clinopyroxene MgGeO3 (C2/c), +1.2% uniaxial strain along [001] | r2SCAN meta-GGA | hole effective mass (harmonic mean over directions): 2.056 m_e
α-elemental tin | r2SCAN meta-GGA (remark: without LO-TO splitting) | highest-frequency Γ mode without LO–TO splitting: 190 cm⁻¹ [measured: Sn (alpha (diamond cubic), Fd-3m): highest zone-centre phonon = 196.7 cm⁻¹ (film, 300 K, Raman mapping)]